[DD-PBE0] hexagonal LiO in P63/mmc, -0.8% biaxial strain in the (10-10) plane: calculated band gap = 5.88 eV; vs expt.: unstrained LiO (P63/mmc): optical gap 3.0 eV (powder, 295 K, UV/Vis diffuse reflectance)
[DFT-r2SCAN] tetragonal Li2TlI3 in P-4m2, at 4 GPa (remark: without LO-TO splitting): highest Γ-point phonon frequency = 424 cm⁻¹
[HSE12] monoclinic HgIn2Te2Se2 in P2: calculated band gap = 1.43 eV
[r2SCAN+D3(BJ)-ATM] rhombohedral Ga2Y3N5 in R3m: harmonic average of the effective mass of holes over crystal directions = 4.345 m0